How well do first-principles methods describe MnO (R-3m)?

### Lattice constant c
| source | value | notes |
|---|---|---|
| experiment | 7.591 Å | rhombohedrally distorted rock salt, powder, neutron total scattering |
| experiment | 7.592 Å | 2 K, neutron powder diffraction |
| r²SCAN | 7.499 Å | calculated |
| PBEsol | 7.284 Å | calculated |
| PBE | 7.443 Å | calculated |

### Lattice constant a
| source | value | notes |
|---|---|---|
| experiment | 4.45 Å | NaCl type, rhombohedrally distorted |
| experiment | 3.149 Å | rhombohedrally distorted rock salt, powder, neutron total scattering |
| r²SCAN | 3.152 Å | calculated |
| PBEsol | 3.146 Å | calculated |
| PBE | 3.183 Å | calculated |